First-principles data

compound, space group, method, volume [A^3/atom], measured
Ga7BN8, "Pm, No. 6", r2SCAN, 11, -
scandium orthoaluminate, "R3, No. 146", rigid-ion Morse (force field), 10, "ScAlO3 (Pnma): volume = 9.30 Å³/atom (283 K, diffraction)"